Calculations on a Fe-for-Co substitution in HfCo2 (space group Fd-3m, #227) (1 in 16) with DFT (PBEsol) yield a lattice constant a of 6.765 Å, a mean distance from the doped site to its 6 nearest neighbours of 2.378 Å and a change in volume per atom of 0.335 %.
Calculations on MnFeGaAs (space group P21, #4) with DFT (PBEsol) yield a lattice constant a of 4.640 Å, a lattice constant b of 4.628 Å, a lattice constant c of 4.686 Å, a density of 8.439 g/cm³, a mean distance to the nearest neighbour of 2.351 Å and a β of the conventional cell of 92.27 °.
With DFT (PBE), we obtain for TlIn (space group R-3m, #166) a lattice constant a of 3.464 Å and a lattice constant c of 17.06 Å.
Calculations on VAlO3 (space group R3c) with DFT (PBE) yield a lattice constant a of 4.951 Å and a lattice constant c of 13.46 Å.
With r2SCAN meta-GGA, we obtain for an O-for-N substitution (site 5 of 8) in SiGe5N8 (space group Pm, #6) (12.5% O) a lattice constant a of 8.051 Å, a lattice constant b of 3.094 Å, a lattice constant c of 8.037 Å, a mean distance from the doped site to its 3 nearest neighbours of 1.889 Å and a change in volume per atom of 3.313 %.
Calculations on Al substituting for Ge in GeSi4C5 (space group P3m1) (1 in 4) with DFT (PBEsol) yield a lattice constant a of 3.102 Å, a lattice constant c of 12.77 Å, a mean distance from the doped site to its 4 nearest neighbours of 1.971 Å and a change in volume per atom of 0.016 %.
With DFT (PBEsol), we obtain for ScInSi2O7 (space group C2, #5) a lattice constant a of 6.571 Å, a lattice constant b of 8.582 Å, a lattice constant c of 4.717 Å and a β of the conventional cell of 102.7 °.
Calculations on Cu substituting for Mg in antifluorite Mg2Ge (space group Fm-3m) (1 in 32) with r2SCAN meta-GGA yield a lattice constant a of 6.348 Å, a mean distance from the doped site to its 4 nearest neighbours of 2.719 Å and a change in volume per atom of -0.876 %.
With PBE+D3(BJ), we obtain for a Cl-for-Se substitution in CdI2-type PtSe2 (1 in 18) a lattice constant a of 3.766 Å, a lattice constant c of 4.864 Å, a mean distance from the doped site to its 3 nearest neighbours of 2.593 Å and a change in volume per atom of 0.534 %.
With PBE+D3(BJ), we obtain for In3GaSe3S (space group P3m1, #156) a lattice constant a of 3.918 Å and a lattice constant c of 16.40 Å.
Calculations on Cd4ZnTe5 (space group Imm2, #44) with DFT (PBE) yield a lattice constant a of 4.611 Å, a lattice constant b of 23.10 Å, a lattice constant c of 6.533 Å, a density of 5.503 g/cm³, a mean distance to the nearest neighbour of 2.790 Å and a shortest distance between two atoms of 2.683 Å.
With DFT (PBEsol), we obtain for SnGe9 (space group Cm) a lattice constant a of 7.064 Å, a lattice constant b of 4.080 Å and a lattice constant c of 16.83 Å.
With r2SCAN meta-GGA, we obtain for InGaAl4As6 (space group P2, #3) a lattice constant a of 5.752 Å, a lattice constant b of 5.754 Å and a lattice constant c of 9.055 Å.
Calculations on In2GeSiO7 (space group Cm, #8) with DFT (PBEsol) (remark: doubtful) yield a lattice constant a of 6.600 Å.
Calculations on Co4HfZrSi4 (space group P4/mmm) with DFT (PBE) yield a lattice constant a of 3.735 Å and a lattice constant c of 9.638 Å.
Calculations on kyanite (Al2SiO5) (space group P-1, #2) with DFT (PBEsol) yield a lattice constant a of 5.587 Å, a lattice constant b of 7.143 Å and a lattice constant c of 7.877 Å. In the lab, it shows a = 7.126, b = 7.852, c = 5.572 Å (single crystal, single-crystal X-ray diffraction, on the paper's own axes).
Calculations on HfTiSn2S8 (space group C2/m, #12) with DFT (PBEsol) yield a lattice constant a of 12.32 Å, a lattice constant b of 7.293 Å, a lattice constant c of 7.032 Å and a β of the conventional cell of 123.3 °.
Calculations on TiTaSi4 (space group F222, #22) with DFT (PBE) yield a lattice constant a of 4.819 Å, a lattice constant b of 8.340 Å and a lattice constant c of 8.618 Å.
With DFT (PBE), we obtain for LiBeAs (space group P4/nmm, #129) a lattice constant a of 3.754 Å, a lattice constant c of 6.217 Å, a density of 3.446 g/cm³, a mean distance to the nearest neighbour of 2.449 Å and a shortest distance between two atoms of 2.338 Å. Experiment gives LiBeAs (P4/nmm) a = 3.749, c = 6.219 Å (diffraction) and a density of 3.41 g/cm³ (ZrSiS type, single crystal).
With DFT-LDA, we obtain for a Ba-for-K substitution in KLaTi2O6 (space group P4/mmm, #123) (1 in 4) a lattice constant a of 3.874 Å, a lattice constant c of 7.746 Å, a mean distance from the doped site to its 12 nearest neighbours of 2.801 Å and a change in volume per atom of 1.155 %.
Calculations on Ga5AlAs6 (space group Pm, #6) with r2SCAN meta-GGA yield a lattice constant a of 6.945 Å, a lattice constant b of 4.010 Å and a lattice constant c of 9.811 Å.
With DFT (PBEsol), we obtain for Pb2SnS2Te (space group C2) a lattice constant a of 7.421 Å, a lattice constant b of 12.78 Å, a lattice constant c of 4.241 Å, a density of 7.293 g/cm³, a mean distance to the nearest neighbour of 2.927 Å and a mean distance from Te to its 6 nearest neighbours of 3.118 Å.
Calculations on a N-for-S substitution (site 3 of 3) in Mo2S3Se (space group Pmn21, #31) (1 in 12) with PBE+D3(BJ) yield a lattice constant a of 3.169 Å, a lattice constant b of 12.22 Å, a lattice constant c of 5.482 Å, a mean distance from the doped site to its 3 nearest neighbours of 2.008 Å and a change in volume per atom of -1.402 %.
Calculations on WC-type MoP with DFT (PBEsol) yield a lattice constant a of 3.208 Å, a lattice constant c of 3.171 Å, a density of 7.458 g/cm³, a mean distance to the nearest neighbour of 2.438 Å and a shortest distance between two atoms of 2.438 Å. When MoP (P-6m2) is measured, a = 3.23, c = 3.207 Å (WC type, hexagonal) and the density is 7.2 g/cm³ (X-ray).